With HSE06, we obtain for Sb2Si3O9 (No. 176) a mean atomic volume of 14.2 Å³ per atom.
Calculations on SrAg2GeSe4 (I222) with r²SCAN+rVV10 yield a mean atomic volume of 25.1 Å³ per atom.
Calculations on GaAl15Si8Se8 (C2) with r²SCANh yield a mean atomic volume of 23.4 Å³ per atom.
With r2SCAN, we obtain for Mg2RuZn3 (R-3m) a mean atomic volume of 15.7 Å³ per atom.
Calculations on UZrC2 (R-3m) with r²SCAN+rVV10 yield a mean atomic volume of 14.2 Å³ per atom.
With r2SCAN, we obtain for CaAg3In2 (P6/mmm) a mean atomic volume of 22.5 Å³ per atom.
Calculations on the Nb-Au-Al compound Nb2AuAl3 (No. 194) with r2SCAN yield a mean atomic volume of 16.0 Å³ per atom.
With r²SCAN+rVV10, we obtain for B8O (No. 8) a mean atomic volume of 7.3 Å³ per atom.
With r2SCAN, we obtain for calcium hafnium oxide (Ca2Hf3O8) (No. 12) a mean atomic volume of 14.1 Å³ per atom.
When Rh2MnSn (Fm-3m) is measured, the volume is 15.27 Å³/atom (diffraction). With r2SCAN, we obtain for Heusler Rh2MnSn a mean atomic volume of 15.3 Å³ per atom.
In the lab, NiSe2 (Pa-3) shows a volume of 17.67 Å³/atom (diffraction). With r2SCAN, we obtain for orthorhombic NiSe2 a mean atomic volume of 18.7 Å³ per atom.
When TiSb (P63/mmc) is measured, the volume is 22.91 Å³/atom (diffraction). Calculations on NiAs-type TiSb (P63/mmc) with r2SCAN yield a mean atomic volume of 22.1 Å³ per atom.